Computed values

TiC in P6/mmm was studied in PET-OMat-S (machine-learned potential), where its atomic volume equals 10.6 Å³/atom. As measured, TiC (Fm-3m) has a volume of 10.13 Å³/atom (diffraction). Within r2SCAN meta-GGA, fluorite-type platinum dialuminide in #225 (uniaxially strained by -2.4% along [001]) is found to have a density of 8.083 g/cc, a mean nearest-neighbor separation of 2.552 angstrom, a d_min(Pt–first shell) of 2.552 angstrom, a longest Pt bond length in the first coordination shell of 2.552 angstrom and an avg. transverse strain ε_T of 0.929 %. When unstrained PtAl2 (Fm-3m) is measured, the density is 7.963 g/cm³ (X-ray). Ra2YBiO6 in #12 was studied in BEEF-vdW, where its atomic volume equals 17.0 Å³/atom. Within HSE06 hybrid DFT, SrAlF6 in #225 ((001) in-plane biaxial strain of +3.6%, no out-of-plane cell relaxation) is found to have a calculated E_gap of 0.00 eV. MgIr3 in #44 (P = 3 GPa) was studied in r2SCAN meta-GGA, where its atomic volume equals 14.2 Å³/atom. Within DFT-LDA, AgZn2GaTe4 in #121 is found to have a calculated direct band gap of 0.835 eV. Within DFT (PBEsol), Au2Al2SSe3 in #5 is found to have a bulk modulus K of 40 GPa. Pb4HgTeSe4 in #87 was studied in PET-OMAD-S (machine-learned potential), where its G_Hill equals 16.18 GPa, its Young's modulus (Voigt–Reuss–Hill average) equals 43.63 GPa, its elastic stiffness constant C11 equals 74.46 GPa, its elastic stiffness constant C12 equals 41.11 GPa, its elastic stiffness constant C13 equals 20.26 GPa and its elastic stiffness constant C33 equals 121.9 GPa.